RbO<sub>4</sub>I (space group F-43m, #216), under 3 GPa pressure by DFT (PBE) → atomic volume 22 Å3/atom; vs experiment: RbO4I (I41/a) at ambient pressure: volume 19.04 Å³/atom (diffraction)
GdZnPb (space group P6<sub>3</sub>/mmc, #194) by DFT (PBE) → maximum site-projected spin moment 6.818 μ_B